DFT results

We ran PBEsol on Al2 As1 Sb1 in R3m and found that its volume is 26.0 Å³/atom.

We ran r²SCAN on Si7 Sn1 in Pm and found that its volume is 21.7 Å³/atom.

When Pb3Ge in C2/m is calculated with SevenNet-0 (machine-learned potential), the volume is 29.3 Å³/atom.

We ran r2SCAN+D3(BJ) on S3 Ta1 Te1 Zr1 in P3m1 (at 0.5 GPa) and found that its volume is 22.7 Å³/atom.

We ran r²SCAN on MgZnO2 in P3m1 (+2% biaxial strain in the (0001) plane) and found that its volume is 12.0 Å³/atom.

We ran MACE-MPA-0 (machine-learned potential) on Ba3 Hf1 O9 Pb2 in P4/mmm and found that its volume is 15.9 Å³/atom.

When InSe in P63/mmc is calculated with PBEsol, the volume is 24.7 Å³/atom.

We ran RPBE on rock-salt indium(III) phosphide and found that its volume is 21.7 Å³/atom. Experimentally, InP (F-43m) has a volume of 25.41 Å³/atom (diffraction).

We ran MACE-MPA-0 (machine-learned potential) on Al8 Fe4 Th1 in I4/mmm (uniaxially strained by +0.75% along [110]) and found that its volume is 15.1 Å³/atom.

When As2 H1 K1 O6 in P2₁/c (under biaxial strain of +1.2% in the (100) plane) is calculated with PET-OMat-S (machine-learned potential), the volume is 14.3 Å³/atom. In the lab, unstrained As2 H1 K1 O6 (P21/c) shows a volume of 13.29 Å³/atom (293 K, diffraction).

When NiGe₂ (nickel digermanide) in Cmce is calculated with PBEsol, the volume is 14.7 Å³/atom.

We ran WC on cubic CsPbF3 in Pm-3m (-1% biaxial strain in the (001) plane) and found that its volume is 22.3 Å³/atom. Experiment gives unstrained CsPbF3 (Pm-3m) a volume of 21.77 Å³/atom (diffraction).